Simulation summary

Crystal; Symmetry; Functional; Remark; Magnetization M [μB per atom]; experiment
Sr3Ir2O7; P2/c; DFT (r2SCAN); -; 0.00; -
tetragonal Be3Zn2Si5N10; I-4; DFT (r2SCAN); -; 0.00; -
orthorhombic RuZrTe2; Pmna; DFT (r2SCAN); -; 0.00; -
La3AsS3; R3c; DFT (r2SCAN); -; 0.00; -
monoclinic SnK2Se2S; C2/m; r2SCAN+rVV10; -; 0.00; -
monoclinic Lu2Ge2O7; C2/m; DFT (r2SCAN); -; 0.00; -
ilmenite-type NbNaO3; -; DFT (r2SCAN); -; 0.00; -
Cu12Hg5BeIn12S30; P1; r2SCANh; -; 0.00; -
monoclinic AlBeTi35Hf11; Pm; DFT (r2SCAN); -; 0.00; -
orthorhombic AgHf; Cmcm; DFT (r2SCAN); the magnetic order is undecided; 0.00; -
Ni6Cu3InGa2; P-3m1; DFT (r2SCAN); the magnetic order is undecided; 0.10; -
orthorhombic AuLa3N; Cmcm; DFT (PBEsol); -; 0.00; -
rhombohedral Pt3Ba2O8; R-3m; DFT (r2SCAN); -; 0.00; -
Ca5Ga6O14; Cmc21; DFT (r2SCAN); -; 0.00; -
MgMn6Ge6; Cmmm; DFT (r2SCAN); the magnetic order is undecided; 0.00; MgMn6Ge6 (P6/mmm): saturation moment per atom = 0.9385 μB (polycrystal, in a saturating field, 5 K, magnetisation at 9 T)
triclinic Mo2W8V2O35; P1; r2SCAN+rVV10; -; 0.00; -
Li2MnFeO4; Imma; r2SCAN+U; the magnetic order is undecided; 0.62; -
NaGaSe2; I-42d; DFT (r2SCAN); -; 0.00; -
trigonal Ba3Si6O9N4; P3; DFT (r2SCAN); -; 0.00; -
orthorhombic RhY4Se3; Cmcm; DFT (r2SCAN); -; 0.00; -
monoclinic Al4PdF15; C2; DFT (r2SCAN); the magnetic order is undecided; 0.05; -
CsBaHf6N9; P312; DFT (r2SCAN); -; 0.00; -
trigonal Ir2Co; P-3m1; DFT (r2SCAN); -; 0.00; -
orthorhombic Mn3Lu2O7; Pnnm; DFT (r2SCAN); -; 0.00; -
Na3Cu26; Cmcm; r2SCAN+rVV10; -; 0.00; -
CoGe; P6/mmm; DFT (r2SCAN); -; 0.00; -
monoclinic Hg30GdLiSe8S24; Cm; r2SCAN+rVV10; the magnetic order is undecided; 0.11; -
tetragonal Pt5NbSi; P4/mmm; r2SCAN+rVV10; -; 0.00; -
tetragonal Mg11Y2Si; P4/nmm; DFT (r2SCAN); the magnetic order is undecided; 0.03; -
karrooite (MgTi2O5); Cmcm; r2SCAN+U; -; 0.00; -
trigonal GaRh3Sb; P3m1; DFT (r2SCAN); -; 0.00; -
Sr4AcAsSe4; P4/nmm; r2SCAN+rVV10; -; 0.00; -